Computed values

SnHgCu2S4 (space group I-42m)
functional: r2SCAN
volume per atom: 21.3 Å³/atom

AgCuIn (space group P3m1)
functional: PBEsol
volume per atom: 17.0 Å³/atom

SnPbTe3 (space group R3m)
functional: rev-vdW-DF2
volume per atom: 32.8 Å³/atom

BAs (space group P6_3/mmc)
functional: vdW-DF
volume per atom: 20.7 Å³/atom
lab value: BAs (F-43m): volume = 13.63 Å³/atom (diffraction)